Formula  Symmetry  Case  Theory  Remark  Result  experimental value
outward diffusive transport of N at the mixed Ni–Si termination of NiSi(111)  -  axes b < a < c, the most weakly bound atom of an adsorbed layer of 5.2 N atoms/nm² (4 per cell), with the others left on the surface, from its most stable site up to 2.15 Å deep to that on the surface  r2SCAN+rVV10 on rescaled rev-vdW-DF2 geometries  not checked against measurements; the layer reconstructs the surface, and other reconstructions may be lower  overall activation energy (no ZPE) 0.41 eV  -
isolated Mo adatom on Cu(100) with 25% Ta in the top layer  -  -  r2SCAN+rVV10  a lower site may have been missed; the adatom is metastable, as it's lower once it enters or rearranges the surface; the adatom is partly embedded, or the surface buckles under it; probably depends on the cell's size; the added element's arrangement is assumed  place-exchange energy with a surface atom -0.152 eV  -
amorphous In-Ga-Zn oxide (In:Ga:Zn = 1:1:2)  -  O atom (bonded to 1 In and 2 Zn; 3.21 Å from the defect) at an O vacancy holding one H (charge +1; as H on metal; the missing O was bonded to 1 In, 1 Ga and 2 Zn; nearest metals Zn at 2.0 Å, Zn at 2.0 Å, In at 2.2 Å, Ga at 2.5 Å and Zn at 3.4 Å)  LAK on r2SCAN geometries  such values missed their lab check; a learned potential made the glass  NQCC C_Q for ¹⁷O 3.49 MHz  -
amorphous In-Ga oxide (In:Ga = 1:1)  -  O atom (neighbours Ga at 1.88 Å (which has 4 O), Ga at 1.90 Å (4 O), In at 2.09 Å (5 O); 2.52 Å from the defect) at interstitial H (charge -1; as H on metal; nearest metals Ga at 1.6 Å, In at 1.9 Å, Ga at 2.7 Å, In at 2.9 Å and Ga at 3.0 Å)  LAK ΔSCF on r2SCAN geometries  not checked against measurements; a learned potential made the glass; usually not the lowest form at this charge; without the cell's charged background, about 0.2 eV higher per unit of positive charge  O 1s core-level binding energy shift relative to the O average in the defect-free film 0.22 eV  -
CdI2-type hafnium disulphide  -  S-site F (FS), with the pure elements as reservoirs  hybrid DFT (HSE06)  not checked against measurements  defect formation energy with E_F halfway between the VBM and CBM -2.60 eV; ground-state defect charge for E_F − E_V = E_g/2 1 e; formation energy at the VBM for charge state +1 -3.51 eV; formation energy at the VBM for charge state 0 -1.75 eV  -
wurtzite aluminium nitride  P6_3mc, #186  N-site C complexed with a N-site vacancy (CN–VN), charge +3, spin 1/2, about Cs symmetry, nucleus: Al with 3 N at 1.88 to 1.89 Å and 1 C at 1.93 Å, 1.93 Å from the atom with the most spin  r2SCAN on HSE06 geometries  -  ²⁷Al C_Q -3.82 MHz; integrated spin magnetization in the atom's Voronoi volume 0.001 electrons  -
gas-phase dissociative ionization e⁻ + GaMe2(NEt2) → GaMe(NEt2) + CH3⁺ + 2 e⁻  -  -  ωB97M-V//ωB97X-D3(BJ)  not checked against measurements  thermochemical threshold at 0 K 13.04 eV  -
InGaZnO4 in the amorphous state  -  O atom (neighbours Ga at 1.85 Å (which has 4 O), Ga at 1.96 Å (5 O), In at 2.16 Å (5 O)), defect-free, quenched sample 1, 1 eV broadening, energy scale calibrated to ZnO's measured peak  r2SCAN with a full core hole  such values missed their lab check; a learned potential made the glass  O K-edge XANES onset energy at σ = 0.25 Mb 532.38 eV; spectral centroid E_c of the oxygen K-edge absorption in the range 528 to 548 eV 538.58 eV; energy position of peak 1 of 2 in the O K-edge X-ray absorption near-edge structure 534.2 eV; position of the 2nd of 2 oxygen K-edge absorption peaks 543.3 eV  -
beta-trisilicon tetranitride  -  N-site Ge (GeN), charge +2, spin 1/2, on the N site with 3 Si at a mean 1.73 Å, about C1 symmetry, nucleus: Si with 3 N at 1.69 to 1.72 Å and 1 Ge at 2.23 Å, 2.23 Å from the atom with the most spin  DD-PBE0 on HSE06 geometries  this charge is never the stable one; the isotropic part lacks core polarization  A_iso(²⁹Si) -17.7 MHz; silicon-29 dipolar hyperfine coupling constant (A∥ − A_iso)/2 -4.39 MHz  -
gas-phase reaction MoOCl4 + B(OH)(OSiH3)2 → MoO(OB(OSiH3)2)Cl3 + HCl  -  second reactant: a molecular model of boron's hydroxyl; surface modeled: silica  PW6B95-D3(BJ)//ωB97X-D3(BJ)  not checked against measurements  activation enthalpy ΔH‡ at 298 K for the singlet pathway from isolated reactants 28.2 kJ/mol  -
amorphous Al2O3 with 7.2 OH per nm²  -  reaction O-H* + AlMe2(OiPr) → O-AlMe(OiPr)* + CH4 (AlMe2(OiPr) = isopropoxodimethylaluminium) at a full inhibitor layer of acetylacetone (enol) (bound by Hacac + OH* → C5H7O2* + H2O; 3.6 per nm²), 1.11 nm² cell, gas at 10 Pa  transition-state theory on ωB97M-V//r2SCAN+rVV10  not checked against measurements; one patch of a glass that a learned potential made; the slab has a lower form; with estimated vibrations  Arrhenius activation energy referenced to the adsorbed state at 250 °C 1.72 eV; log10 of the rate constant from the adsorbed state in s⁻¹ at 250 °C -3.5; log10 of the back-reaction rate constant in s⁻¹ at 250 °C -6.6; log10 of the reactive sticking coefficient at 250 °C -9.4  -
polar o-phase (Pca21) Hf0.5Zr0.5O2 (111) layer between two grounded Rh (111) contacts  -  4 cation planes thick, ordered alloy, fcc Rh strained to fit the film, abrupt single-domain model, polarization counted from cubic fluorite  r2SCAN+rVV10  not checked against measurements; rough, as the film has no bulk-like middle  P_⊥(mid-film)/P_⊥(bulk) 107 %  -
cubic strontium titanium oxide  -  P in an interstitial position (P_i), in the growth that favours it most, with chemical potentials relative to the elements of -0.18 eV for P  r2SCAN with HSE06 band edges  a lower state may be missing; not checked against measurements  formation energy at the VBM for charge state +3 -3.73 eV; formation energy at the VBM for charge state -1 9.11 eV  -
AlTi2N  P6_3/mmc, #194  H in an interstitial position (H_i), most stable site without zero-point energy, H next to 1 Al and 3 Ti, H taken from H2 gas  DFT (r2SCAN)  not checked against measurements  heat of solution without zero-point correction 0.02 eV  -
the reaction chain-C6* → CCCC* + C2* on Ru/Si-terminated CsCl-type RuSi(110)  -  chain-C6: a chain of bare carbon atoms  RPBE//rev-vdW-DF2  the surface itself rearranges; a much lower path may exist  activation barrier relative to the adsorbed reactant 2.16 eV  -
Mo(110)-(2×1) with 0.5 ML of O in threefold hollow sites  -  C atom (in CH3; bonded to 3 H, and to 3 Mo of the surface) of reacted AlMe2Cl (split into CH3AlCl (on Mo and O) and CH3 (on Mo)), coverage 0.89 per nm²  r2SCAN on r2SCAN+rVV10 geometries  other products may be lower  ground-state Bader charge of C -0.55 e; Bader charge of C with the core hole (hole charge included) -1.25 e; core-hole-induced increase in the adsorbate's Bader electron count (overestimates CT) 0.56  -
Pca2₁ HfO2 with 18.8% Cr on cation sites, compensated by vacancies on 4.69% of O sites  -  stress-free, one quasi-random Hf26Cr6O61 cell, single domain, axis 1 the long one and 3 along the polarization as counted from fluorite  DFT (LDA)  not checked against measurements  C11 307 GPa; C22 343 GPa; C33 340 GPa; C23 103 GPa; C13 96 GPa; C12 118 GPa  -
homogeneous gas-phase silylation step SnCl4 + SiHCl3 → Sn(SiCl3)Cl3 + HCl  -  -  PW6B95-D3(BJ)//ωB97X-D3(BJ)  not checked against measurements  activation enthalpy ΔH‡ at 298 K for the singlet pathway from isolated reactants 207.6 kJ/mol  -
amorphous MoO3 with 4.1 × 10¹⁴ OH/cm² (model of Mo native oxide)  -  reaction SiMe3(NMe2) → SiMe3* + NMe2* (SiMe3(NMe2) = (dimethylamino)trimethylsilane), 1.46 nm² cell, gas at 10 Pa  transition-state theory on rev-vdW-DF2//r2SCAN+rVV10  this method missed its lab check on sticking probabilities; a lower, reacted state exists; an electron probably moves on adsorption; one patch of a glass that a learned potential made; the adsorbed molecule is an ion; with estimated vibrations  log10 of the rate constant from the adsorbed state in s⁻¹ at 250 °C -0.5  -
rearranged configuration of a-SiO2 with free surface OH after HF adsorption at 2.8 molecules/nm²  -  1.45 nm² cell  rev-vdW-DF2//r2SCAN+rVV10  a rebuilt layer, which a real surface needn't reach; one patch of a glass that a learned potential made  shift of the vacuum level from the unmodified surface, relative to the potential deep in the slab 0.31 eV  -
hafnium zirconate (HfZrO4)  Pc, #7  F interstitial migration, an ordered alloy, path: the lowest for long-range travel along one line, charge -1  DFT (r2SCAN)  a rival form or path lies close; not checked against measurements  activation energy for migration under hydrostatic strain, volume change -1.5% 0.842 eV; activation energy for migration under hydrostatic strain, volume change +1.5% 0.847 eV; migration energy at -2% biaxial strain in the (001) plane 0.673 eV; migration energy at +2% biaxial strain in the (001) plane 1.019 eV; activation energy for migration with uniaxial stress along [100] giving -1% strain 0.836 eV; activation energy for migration with uniaxial stress along [100] giving +1% strain 0.863 eV  -
amorphous oxide with a metal composition of In:Ga:Zn = 2:2:1  -  O atom (bonded to 3 In and 1 Zn at 2.04 to 2.43 Å), defect-free, quenched sample 6  LAK on r2SCAN geometries  such values missed their lab check; a learned potential made the glass  NQCC C_Q for ¹⁷O 3.61 MHz  -
adsorbate-free cubic-phase TaN(100) with structural distortion  -  C atom (bonded to H, 2 C and Hf; one of 5 alike) of intact adsorbed HfCp(NMe2)3, coverage 0.65 per nm²  RPBE ΔSCF on r2SCAN+rVV10 geometries  not checked against measurements; the thin slab distorts; the surface is metastable, as it has a lower form; the slab is probably too thin, so it may be 0.4 eV off; a bond of the surface opens; the hole is probably overscreened in this small cell; a charge-transfer final state, so the main line may lie higher  core-level C 1s binding-energy shift (relative to C bonded to H, 2 C and Hf in gaseous HfCp(NMe2)3, after adding the adsorbate-free surface's work function) -1.49 eV  -
Pt2Si  I4/mmm  (100) surface, 15.8 Å slab, relaxed in the 1×1 cell, cut between atomic planes 1.97 Å apart, with Pt and Si outermost on both sides  DFT (r2SCAN)  -  work function 5.30 eV  Pt2Si (I4/mmm): work function 5.17 eV (photoemission in ultrahigh vacuum)
face-centred cubic Cu(111) contact with a 11-atomic-layer rocksalt-structure TaN(111) interlayer, Ta-terminated  -  listed from the bottom up, matched at 13:9:13 surface cells, strained by up to 1.5%, each crystal's close-packed rows turned from the last one's by 14° then 14°, the two leads aligned  DFT (r2SCAN)  this method missed its lab check; an idealized interface; a lower structure may exist  work of adhesion W_ad of the interface between TaN and the top Cu layer 4.03 J/m2  -
aluminium (Al)  Fm-3m, #225  Cu-F pair (Cu on Al's site and F off-centre on a vacant Al site), 108-site supercell  PBEsol on rescaled r2SCAN geometries  not checked against measurements; takes r2SCAN's k-mesh correction, which is too large for this functional; may include binding to the vacancy beside F; may not be converged with the k-mesh; only an order of magnitude, with no vibrational entropy  log10 of the equilibrium association constant K = [XY]/([X][Y]) in dilute solution at 100 °C (pair and free-solute concentrations per host atom) 2.3; log10 of the equilibrium association constant K = [XY]/([X][Y]) in dilute solution at 400 °C (pair and free-solute concentrations per host atom) 1.9  -
gas-phase reaction WOCl4(AsH3)⁻ → WCl4(AsH3)⁻ + O  -  -  ωB97M-V//ωB97X-D3(BJ)  not checked against measurements; far from the other functionals  D(0 K) 6.96 eV  -
W_Al at the Σ3 (111)[1-10] STGB in CsCl-type RhAl  -  one solute atom per 0.61 nm²  RPBE  not checked against measurements; the fracture surfaces are metastable  Rice-Wang change in work of separation per solute atom, solute at its most stable site on either fracture surface (negative if embrittling) -1.22 eV  -
bare TiN(100) slab  -  reaction MoCp2H2 → MoH2(C5H5)* + C5H5* (MoCp2H2 = bis(cyclopentadienyl)dihydridomolybdenum), 1.16 nm² cell, gas at 10 Pa  transition-state theory on r2SCAN+rVV10  this method missed its lab check on sticking probabilities; a higher saddle may lie on the way; crowded by its periodic images; the adsorbed molecule has a nearly broken bond; the product can fall back, so it assumes a further step that takes 1 s  log10 of the net rate per site in s⁻¹ at 150 °C, ignoring competing reactions 2.0; log10 of the net rate per site in s⁻¹ at 250 °C, ignoring competing reactions 1.8; log10 of the net rate per site in s⁻¹ at 350 °C, ignoring competing reactions 1.6; log10 of the net rate per site in s⁻¹ at 450 °C, ignoring competing reactions 1.4  -
rock-salt magnesia  -  P in an interstitial position (P_i), charge +3, no free-carrier scattering, 1e20 defects/cm³  HSE06 (partly with r2SCAN force constants) + T-matrix and Boltzmann transport  the same calculation in r2SCAN missed its lab check on dopants that give free carriers; the defect's scattering is probably a little low  defect contribution to the mean phonon scattering rate at 2 THz 20 ns⁻¹; defect contribution to the mean phonon scattering rate at 3 THz 110 ns⁻¹; defect contribution to the mean phonon scattering rate at 4 THz 270 ns⁻¹; defect contribution to the mean phonon scattering rate at 6 THz 450 ns⁻¹; defect contribution to the mean phonon scattering rate at 8 THz 320 ns⁻¹; defect contribution to the mean phonon scattering rate at 12 THz 340 ns⁻¹  -
the gas-phase dissociative ionization e⁻ + SiMe2Et → SiMe2 + C2H5⁺ + 2 e⁻  -  -  B2GP-PLYP-D3(BJ)//ωB97X-D3(BJ)  not checked against measurements  thermochemical threshold at 0 K 10.61 eV  -
gas-phase reaction Zn(iPr-amd)(C2H5) → Zn(iPr-amd) + C2H5  -  iPr-amd: N,N'-diisopropylacetamidinate  a collision-limit estimate on r2SCAN-D4//PBE0-D3(BJ) with Lindemann falloff  not checked against measurements  upper-limit log10 k (k in s⁻¹) at 300 °C with 100 Pa of N2 as bath gas -3.8  -